Computed values

Task: estimate the r²SCAN+rVV10 shifted to the HSE06 gap result for Na<sub>2</sub>ICl in #166.
Answer: refractive index at long wavelengths 1.75, electronic permittivity 3.06, refractive index at 589 nm 1.78, birefringence at long wavelengths 0.001, birefringence at 589 nm 0.001 and Abbe number 31

Task: estimate the r²SCAN shifted to the HSE06 gap result for HfS<sub>2</sub> in #11.
Answer: refractive index at long wavelengths 2.89, electronic permittivity 8.38, refractive index at 589 nm 3.23, birefringence at long wavelengths 0.210, birefringence at 589 nm 0.347 and onset of direct absorption at 1 per μm 2.44 eV
Experimentally, HfS2 (P-3m1) has a refractive index of 2.49 and an electronic permittivity of 6.3 (in the basal plane, FTIR micro-reflectance).

Q: What does r²SCAN+rVV10 shifted to the HSE06 gap give for C18H22CuN4O8S2 in P-1?
A: The refractive index at long wavelengths is 1.77, the electronic permittivity is 3.14, the refractive index at 589 nm is 1.82, the birefringence at long wavelengths is 0.273, the birefringence at 589 nm is 0.314 and the onset of direct absorption at 1 per μm is 3.70 eV.

Task: estimate the r²SCAN shifted to the HSE06 gap result for Na2MgHf2S6 in C2/m.
Answer: refractive index at long wavelengths 2.37, electronic permittivity 5.61, refractive index at 589 nm 2.53, birefringence at long wavelengths 0.204, birefringence at 589 nm 0.276 and Abbe number 11